Computed values

Within PET-MAD-S 1.6 (machine-learned potential), lanthanum zinc silicide (LaZn3Si2) in No. 191 is found to have a mean atomic volume of 18.1 A^3/atom.
Within PBE, tungsten molybdenum oxide (W2MoO9) in No. 65 ((001) plane strained biaxially by +2%, remaining dimensions unchanged) (remark: doubtful) is found to have an E_strained − E_unstrained of 15.49 meV atom⁻¹.
θ-Al2O3 (uniaxial strain ε = +2% along [001]) was studied in PBE, where its electron effective mass m* equals 0.38 mₑ.
cadmium zinc scandium oxide (CdZnSc4O8) in No. 216 was studied in MACE-MPA-0+D3(BJ) (machine-learned potential), where its mean atomic volume equals 12.5 A^3/atom.
bismuth arsenide (Bi7As3) in No. 8 ((010) in-plane biaxial strain of -2%) was studied in PBE (remark: doubtful), where its DOS within ~0.2 eV of EF equals 0.147 states/eV per atom.
Within PBE, TiMoN2O2 in No. 12 ((010) in-plane biaxial strain of -1%) is found to have a theoretical Eg of 1.46 eV.
Within GW (G0W0 from PBE), H2S in No. 102 is found to have a theoretical Eg of 6.90 eV.
manganese tantalum phosphide (MnTaP2) in No. 164 was studied in PBE, where its mean atomic volume equals 14.5 A^3/atom.
Within SevenNet-l3i5 (machine-learned potential), In3Ga2P3As2 in Imm2 (+1% biaxial strain in the (001) plane) is found to have a mean atomic volume of 25.6 A^3/atom.
Within PBE, SrPbTi2O6 in I-42m (+2.25% biaxial strain in the (110) plane) is found to have an a of 5.608 Å, a unit-cell parameter c of 8.105 Å, a density of 6.343 g/cm3, a mean nearest-neighbour distance of 2.128 Å, a minimum distance from Ti to its nearest neighbors of 1.953 Å and a longest Ti bond length in the first coordination shell of 2.035 Å.
Cd5Zn5S2Te8 in No. 8 ((100) in-plane biaxial strain of +1%) was studied in LDA (remark: doubtful: the gap is so narrow that the bands may be inverted), where its electron effective mass m* equals 0.07 mₑ.
tin silicide (SnSi3) in No. 115 was studied in GFN1-xTB (tight binding) (remark: without LO-TO splitting), where its ω_max(Γ) equals 455 1/cm.
gallium aluminum phosphide (Ga4AlP5) in No. 119 was studied in LDA (remark: doubtful), where its electron effective mass m* equals 0.34 mₑ.
PtWS2Te2 in No. 156 was studied in LDA, where its mean atomic volume equals 20.5 A^3/atom.
Within PBEsol, Pb2ZrGeO6 in No. 38 is found to have a B0 of 103 GPa.
Within r2SCAN+rVV10, In5P2As3 in No. 44 ((010) in-plane biaxial strain of +0.75%) is found to have a theoretical Eg of 0.33 eV. Experimentally, In5P2As3 (alloy, F-43m) has a band gap of 0.79 eV (film, 77 K, photoluminescence).
Within PBEsol, barium aluminum hafnium oxide (BaAl2HfO6) in No. 155 is found to have an electron effective mass m* of 0.53 mₑ.
Within r2SCAN, In3Ga2P2As3 in No. 160 ((0001) in-plane biaxial strain of +1%) is found to have an E_strained − E_unstrained of 2.102 meV atom⁻¹ and a mean biaxial stress (tension positive) of 1.332 GPa.
Within PBEsol, magnesium zinc oxide (MgZnO2) in No. 5 (uniaxial strain ε = -0.75% along [010]) is found to have a longest Mg bond length in the first coordination shell of 1.975 Å and an avg. transverse strain εT of 0.319 %.
Within PBEsol, magnesium cadmium zinc oxide (MgCd2ZnO4) in No. 8 is found to have a theoretical smallest direct gap of 0.375 eV.
wurtzite InP was studied in r2SCAN, where its B0 equals 69 GPa. As measured, InP (F-43m) has a bulk modulus of 72.5 GPa.
Within MACE-MPA-0 (machine-learned potential), an atomically thin sheet of MoSSe (isotropic in-plane strain of +1%) is found to have an E_strained − E_unstrained of 2.898 meV atom⁻¹ and an avg. in-plane σ2D (tension > 0) of 1.469 N/m.
Within PBE, MgZn4S5 in R3m is found to have an E_form of -0.94 eV atom⁻¹.
scandium gallium aluminum nitride (ScGaAl2N4) in No. 111 (+2.25% shear, axes [001] and [100]) was studied in PBEsol, where its theoretical Eg equals 2.90 eV.